Computed values

compound	space group	case	functional	result	experimental value
Mn4ScN5	Immm	-	DFT (PBEsol)	E$_{f}$ -0.63 eV atom⁻¹	-
gamma-GaSe	R3m	-	hybrid DFT (HSE06)	theoretical energy band gap 1.75 eV	band gap = 2.01 eV (295 K, photoluminescence peak)
Li2Ba2AsP	Pmmn	-	hybrid DFT (HSE06)	E$_{f}$ -1.09 eV atom⁻¹	-
monoclinic LaTaO$_{4}$	P2/c	-	hybrid DFT (HSE06)	theoretical energy band gap 5.55 eV	-
hexagonal Lu$_{2}$N	P-6m2	-	DFT (r2SCAN)	volumetric mass density 10.97 g cm⁻³; decomposition energy (negative if stable) 42 meV per atom; cohesive energy (E$_{coh}$) 5.82 eV atom⁻¹; DOS at the Fermi level 0.33 per eV per atom	-
Ba2InTaO6	Fm-3m	(210) surface	DFT (r2SCAN)	specific surface energy 1.38 J/m2	-
tetragonal LiNiVO$_{4}$	P4$_{1}$22	-	hybrid DFT (HSE06)	theoretical energy band gap 3.94 eV	-
triclinic Li$_{4}$MoO$_{5}$(10-1) slab	P-1	-	r2SCAN+U	specific surface energy 0.69 J/m2	-